First-principles data

At the HSE06 level, Hf3TiSe5Te3 in P3m1, No. 156 (at 4 GPa) shows a computed VBM–CBM gap of 0.00 eV.
According to r2SCAN+D3(BJ), primitive-mixed CuAu Cu2ZnSnS4 (ε_biax = -3.6% in the (001) plane) has a computed VBM–CBM gap of 0.23 eV.
According to PBEsol, SrZn2F6 in C2/m has an isotropic shear modulus μ (Hill approximation) of 22.58 GPa, a modulus of elasticity (Hill average) of 60.40 GPa, a Poisson's ratio (Hill) of 0.338, a polycrystalline P-wave velocity of 4.685 km/s and a S-wave velocity of the polycrystalline material of 2.320 km/s.
According to MS-B86bl, Ti2NbC in C2/m, No. 12 has a heat of formation of -0.44 eV per atom.
At the TM level, YZn3 in Pm-3m, No. 221 shows a heat of formation of -0.17 eV per atom. Measurements on YZn3 (Pnma) find a formation enthalpy of -158.2 kJ/mol (powder, 298 K, zinc vapour pressure by dew point).
According to r2SCAN, Heusler MnRh2Sn in Fm-3m has a volume of 15.3 Å^3/atom. Experimentally, MnRh2Sn (Fm-3m) has a volume of 15.20 Å³/atom (diffraction).
According to PBEsol, ZrRuFeSi in F-43m has a volume of 13.6 Å^3/atom.
According to HSE06, BaSrMo2O8 in Pm, No. 6 (ε_biax = -1.6% in the (100) plane) has a maximum first-shell Mo–neighbour separation r_max of 1.776 Å and a strain component in the direction normal to (100) of 2.383 %.
At the r2SCAN level, MnSi in Pm-3m, No. 221 shows a density of 6.516 g/cm3, an average nearest-neighbor distance ⟨d_NN⟩ of 2.395 Å, a cell parameter a of 2.766 Å and an average of the 8 shortest interatomic distances from the Mn site of 2.395 Å. As measured, MnSi (P213) has a density of 5.9 g/cm³ (288 K).
At the r2SCAN+D3(BJ) level, SnMoS4 in R3m, No. 160 (remark: doubtful: the gap is so narrow that the bands may be inverted) shows a hole conductivity effective mass (directional harmonic mean) of 0.840 m₀.
According to SG4, Ga6N2P2BiSb in P1, No. 1 has a N(E) within ~0.4 eV of E_F of 0.203 states/eV per atom.
At the PBEsol level, MgCdSn2P4 in I-4, No. 82 shows a K_0 of 63 GPa.
According to r2SCAN+rVV10, RuNiGaMg in Pmmm has a heat of formation of -0.27 eV per atom.
According to AM05, Zr2BiAsSe2 in Cm has a N(E) within ~0.4 eV of E_F of 0.224 states/eV per atom.
According to PBEsol, GaAl2B2P5 in Imm2, No. 44 has a S-wave velocity of the polycrystalline material of 4.675 km/s and a Debye characteristic temperature from elastic data of 607.0 K.
At the HSEsol level, TiCu4Al3 in P4/mmm shows a N(E) within ~0.2 eV of E_F of 0.244 states/eV per atom.
At the r2SCAN+D3(BJ) level, ZrSnS2Se2 in Cm shows a heat of formation of -1.06 eV per atom.
At the HSE06 level, VWMo2Si8 in P4/mmm, No. 123 shows a lowest optical phonon frequency at Γ (imaginary shown as negative) of 115.5 1/cm.
According to HISS, NaSeO4 in P-1, No. 2 has a volume of 14.3 Å^3/atom.
At the BEEF-vdW level, ordered Mg0.5Cd0.5Se in I-42d, No. 122 shows a volume of 28.8 Å^3/atom.
According to r2SCAN, LaNiSb in P63/mmc, No. 194 has a N(E) within ~0.2 eV of E_F of 0.425 states/eV per atom.
At the PET-OMat-S (machine-learned potential) level, Cs2CdSnI6 in Fm-3m, No. 225 shows a polycrystalline P-wave velocity of 2.371 km/s, a S-wave velocity of the polycrystalline material of 1.204 km/s and a Debye characteristic temperature from elastic data of 111.5 K.
At the PET-MAD-S 1.6 (machine-learned potential) level, Hf2N2O in I4/mmm shows a volume of 17.4 Å^3/atom.
At the r2SCAN+SOC level, SrIrZn2 in R3m, No. 160 shows a computed VBM–CBM gap of 0.00 eV.
According to r2SCAN+rVV10, SnPtS3Te in P3m1, No. 156 (remark: without LO-TO splitting) has a maximum zone-center phonon frequency (no LO-TO splitting) of 325 1/cm.
At the r2SCAN level, Zr4Rh4BiSb3 in P-43m, No. 215 shows a conduction-band effective mass of 1.58 m₀.
According to HSE06+D3, YTeBr in Pmmn, No. 59 (+2% biaxial strain in (001), no Poisson relaxation) has a lowest optical phonon frequency at Γ (imaginary shown as negative) of 49.57 1/cm.
At the GW (G0W0 from r2SCAN) level, CaO2 in C2/c, No. 15 shows a computed VBM–CBM gap of 6.26 eV.
At the SevenNet-0+D3(BJ) (machine-learned potential) level, MgCdZn2Te3S in Cm, No. 8 shows a volume of 28.2 Å^3/atom.
According to r2SCAN, IrRu in R-3m has a volume of 13.9 Å^3/atom.
According to HSE06, Nb2Ru3 in I4/mmm, No. 139 has a volume of 15.4 Å^3/atom.
At the r2SCAN+D3(BJ) level, KRbNa2Cd2Te4 in C222, No. 21 shows a conduction-band effective mass of 0.18 m₀.